DFT results

## Y4Rh4PbSi3 in I4mm
PET-MAD-S 1.6 (machine-learned potential) results
remark: without LO-TO splitting
ω_max(Γ): 324 cm^-1

## BaCa3O4 in Cmmm
HSE06 results
V/N: 15.7 Å3/atom

## zinc sulfide in P63mc, uniaxial strain ε = +0.5% along [1-100]
PBEsol results
remark: without LO-TO splitting
ω_max(Γ): 338 cm^-1
expt.: unstrained ZnS (F-43m): highest zone-centre phonon = 276.9 cm⁻¹ (inelastic neutron scattering at room temperature)

## LaCo2Al in R-3m
r2SCAN results
ΔHf: -0.23 eV per atom